Task: estimate the r2SCAN result for ZnBe2S3 (space group P6_1, #169).
Answer: energy separation to the next conduction band at the CBM 0.04 eV, minimum VB1–VB2 splitting over states near the VBM 0.00 eV, minimum eigenvalue of the hole effective-mass tensor 1.12 m₀, largest principal effective mass of holes 1.41 m₀, energy separation between the VBM and the opposite-spin valence band edge 0.00 eV and separation ΔE between the top valence band and the next lower band at the hole band edge 0.00 eV

Q: What does r2SCAN give for Mg7Al22O40 (space group C2, #5)?
A: The bulk elastic modulus is 192 GPa.

Task: estimate the r2SCAN+rVV10 result for Cs2Sr3Ti4O11F2(100) (space group Fmm2, #42).
Answer: specific surface energy 0.2 J m⁻²

Task: estimate the r2SCAN result for Ag8InAl6TcF32(22-1) (space group P-1, #2).
Answer: specific surface energy 0.5 J m⁻²

Task: estimate the HSE06 result for BiGaTeO6 (space group P-31c, #163).
Answer: computed bandgap energy 3.6 eV
When BiGaTeO6 (P312) is measured, the band gap is 3.49 eV (298 K, UV-vis diffuse reflectance).

Q: What does r2SCAN give for Mg2Sn7Te10 (space group P-3m1, #164)?
A: The average volume per atom is 33 A^3/atom.

Q: What does r2SCAN give for Hf2SnO5 (space group P-1, #2)?
A: The bulk elastic modulus is 90 GPa.

Q: What does r2SCAN give for BeGe20Si10N40 (space group Pm, #6)?
A: The density ρ is 4.69 g cm⁻³, the E_hull (compound itself excluded from the hull) is 38 meV atom⁻¹ and the cohesive energy is 5.03 eV/atom.

Task: estimate the r2SCAN result for KGaAl2Te4 (space group C2/c).
Answer: average volume per atom 36 A^3/atom

Q: What does r2SCAN+rVV10 give for RbY3Te8 (space group P21/c)?
A: The heat of formation is -1.3 eV/atom.

Task: estimate the r2SCAN+rVV10 result for C15 LaRu2.
Answer: computed bandgap energy 0.0 eV
Measurements on it find a band gap of 0 eV (a metal, no gap).

Q: What does r2SCAN give for B2 ZrRu?
A: The heat of formation is -0.7 eV/atom.
Experiment gives ZrRu (Pm-3m) a formation enthalpy of -137 kJ/mol (calorimetry).